Formula	Space group	Case	expt.	Functional	Remark	Result
La6RhZn2	P-62m	neutral Zn vacancy, 27-atom cell, from the pure elements	-	DFT (PBEsol)	-	formation enthalpy 1.0 eV
Pt₃FeV₂	Cmmm	-	-	DFT (PBEsol)	not the ground state	net magnetic moment μ 0.3 Bohr magnetons per atom
Ga₃Ru₈V₄Si	Pmmm	-	-	r2SCAN meta-GGA	-	volume per atom 13 Å³/atom
WMo2Ru5	Fmm2	neutral Ru-on-W antisite, 32-atom cell, from the pure elements	-	rev-vdW-DF2	doubtful: it includes the strain energy of another functional's geometry	formation enthalpy 0.3 eV
Al₅Ni₂Zr	C2/m	hafnium atom occupying a zirconium lattice site, site fraction 1/4	-	DFT-LDA	doubtful	electronic DOS in a window of about ±0.4 eV centered on the Fermi energy 0.301 states/eV per atom
(001) AmI₂ surface	P2₁/c	11.4 Å thick film	-	HSE06 hybrid DFT	-	calculated E_gap 2.3 eV
(100) InP surface	P4₂/mnm	14.3 Å thick film	InP (phase not stated): band gap 1.35 eV (p-type layer)	r2SCAN meta-GGA	-	calculated E_gap 1.4 eV
Sc4Pt2CuZn	R-3m	-	-	r2SCAN meta-GGA	-	enthalpy of formation -0.9 eV atom⁻¹
Na₂H₆PtO₆	P3̄	ultrathin sheet, 1-layer	-	HSE06+D3	-	ionisation energy 6.1 eV
GeSi7	P-4m2	-	-	r2SCAN meta-GGA	-	lattice parameter a 3.870 Å; c 10.92 Å
(100) CrWB surface	Pnma	8.8 Å thick film	-	rMGGAC	-	calculated E_gap 0.0 eV
AlAgS₂	P3m1	ruthenium atom occupying a silver lattice site, site fraction 1/9	undoped AlAgS2 (I-42d): band gap 3.13 eV (single crystal, room-temperature gap)	HSE12	doubtful	calculated maximum bandgap in the neighbourhood of the Fermi energy 2.369 eV